Computed values

HSE06 hybrid DFT gives AuMgPtRh (#47) (remark: without LO-TO splitting) a highest Γ-point phonon frequency of 268 cm-1. PET-OMAD-S+D3(BJ) (machine-learned potential) gives sulfur(VI) oxide (#14) an atomic volume of 13.3 Å³/atom. As measured, it has a volume of 13.78 Å³/atom (diffraction). PBEsol+D3 predicts that HgP2Sr2 (#139) has an E_form of -0.81 eV atom⁻¹. HSE06 hybrid DFT gives NiSc2Tl (#123) a frequency of the lowest Γ-point optical mode (negative values denote imaginary frequencies) of 77.26 cm-1. HSE06 hybrid DFT gives AlBr6RbZn (#149) (remark: doubtful) a direction-averaged hole mass m_h (harmonic mean) of 1.496 mₑ. DFT (PBEsol) gives AsGa2InSb2 (#44) (uniaxial strain ε = +3% along [001]) (remark: without LO-TO splitting) a highest Γ-point phonon frequency of 223 cm-1. DFT (PBEsol) gives Cd5Mg3Se4Te4 (R3m) a direction-averaged hole mass m_h (harmonic mean) of 0.290 mₑ. DFT (PBEsol) predicts that PbMg2ZnSe4 (Pm) has a conduction-band effective mass of 0.29 mₑ. HSE06 hybrid DFT gives Ta2NbCN2 (Pm) an atomic volume of 11.5 Å³/atom. SG4 gives Cu3Au-type InPt3 (remark: without LO-TO splitting) a highest Γ-point phonon frequency of 190 cm-1. r2SCAN meta-GGA predicts that TaV2 (#139) (lattice fixed to that of ZrV2) has a ρλ perpendicular to the c-axis of 4.816 10⁻¹⁶ Ω m² and an out-of-plane (c-axis) ρλ product of 9.747 10⁻¹⁶ Ω m². DFT (PBEsol) gives Y3InO (Pm-3m) a D(E) averaged from about 0.2 eV below to about 0.2 eV above E_F of 0.552 states/eV per atom, a Voigt–Reuss–Hill shear modulus of 52.94 GPa, an isotropic Young's modulus in the Voigt–Reuss–Hill (VRH) scheme of 132.7 GPa, an elastic constant C11 of 160.8 GPa, an elastic constant C12 of 54.22 GPa and an elastic constant C44 of 52.70 GPa. HSE06 hybrid DFT predicts that LiMgVO4 (Cmcm) has a calculated minimum direct energy gap of 5.169 eV. As measured, it has a band gap of 3.43 eV (powder, UV-Vis diffuse reflectance). r2SCAN meta-GGA predicts that LaRb2Te4Y (#10) has a cell parameter a of 8.029 Å, a cell length b of 4.633 Å, a length of lattice vector c of 8.912 Å, a density of 4.774 g/cm³, a nearest-neighbor distance averaged over all atoms of 3.282 Å and a lattice angle β of the conventional cell of 107.4 °. DFT (PBEsol) gives TlInCl2F4 (C2/m) (remark: without LO-TO splitting) a highest Γ-point phonon frequency of 461 cm-1. r2SCAN meta-GGA predicts that Sc3Zr (#65) has a D(E) averaged from about 0.2 eV below to about 0.2 eV above E_F of 1.662 states/eV per atom, a Fermi velocity averaged over the Fermi surface of 2.007 10⁵ m/s, an intraband plasma frequency ω_p (isotropic average) of 3.289 eV and a ρ × λ (directional average) of 11.66 10⁻¹⁶ Ω m². PBEsol+D3(BJ) predicts that AgCuAl2S4 (I-42m) has a calculated minimum direct energy gap of 1.373 eV. r2SCAN meta-GGA gives CdGe2MgP4 (#82) (remark: doubtful) a conduction-band effective mass of 0.39 mₑ. DFT (PBEsol) predicts that HfRuC (P-62m) has an E_form of -0.34 eV atom⁻¹. r2SCAN+SOC predicts that PtTe5 (P2/m) (+1.12% shear strain between [010] and [100]) has a calculated bandgap energy of 0.00 eV. r2SCAN meta-GGA gives Ta4Nb4MnFe (Cmmm) (+0.8% uniaxial strain along [010]) a frequency of the lowest Γ-point optical mode (negative values denote imaginary frequencies) of 77.92 cm-1. r2SCAN meta-GGA gives stannic sulfide (#4) a density of 3.375 g/cm³, a nearest-neighbor distance averaged over all atoms of 2.408 Å, a cell parameter a of 6.128 Å, a cell length b of 10.50 Å, a length of lattice vector c of 6.350 Å and a lattice angle β of the conventional cell of 118.2 °. In experiments on SnS2 (berndtite, P-3m1), the density is 4.5 g/cm³ (synthetic). GW (G₀W₀@r2SCAN) predicts that chalcopyrite-type zinc germanium diphosphide ((001) biaxial strain, ε = +2.4%) has a calculated bandgap energy of 1.67 eV. Measurements on unstrained ZnGeP2 (chalcopyrite, I-42d) find a band gap of 2.2 eV (0 K, direct). DFT (PBEsol) gives Ti3In2Al (P4/mmm) an atomic volume of 17.5 Å³/atom. r2SCAN meta-GGA predicts that IrNiCu2Al4 (Pmmm) has an atomic volume of 12.8 Å³/atom. HSE06 hybrid DFT predicts that AsGa2InN2 (#44) ((001) biaxial strain, ε = -0.75%) has a D(E) averaged from about 0.2 eV below to about 0.2 eV above E_F of 0.079 states/eV per atom, an E(ε) − E(0) of 0.763 meV atom⁻¹ and a mean in-plane stress σ_∥ (positive = tensile) of -1.082 GPa. rVV10 gives bromine(I) chloride (#63) (+1% (100) biaxial strain, out-of-plane dimension fixed) (remark: doubtful: it relaxed to a cell whose proportions differ from the given one's by over 8%) a frequency of the lowest Γ-point optical mode (negative values denote imaginary frequencies) of 44.20 cm-1. HSEsol gives Au6CuPdSc4 (#107) a D(E) averaged from about 0.4 eV below to about 0.4 eV above E_F of 0.307 states/eV per atom. HSE06 hybrid DFT predicts that IrO4Tl4 (#12) has an atomic volume of 23.1 Å³/atom. r2SCAN meta-GGA gives Al2CaPtZn (#107) an intrinsic resistivity at 300 K of 14.4 μΩ-cm. r2SCAN meta-GGA predicts that Cd2Mg2NaP3 (#166) has a frequency of the lowest Γ-point optical mode (negative values denote imaginary frequencies) of 54.12 cm-1. r2SCAN meta-GGA predicts that IrMgMoRu (#216) has a D(E) averaged from about 0.2 eV below to about 0.2 eV above E_F of 1.260 states/eV per atom and a Fermi velocity averaged over the Fermi surface of 2.108 10⁵ m/s.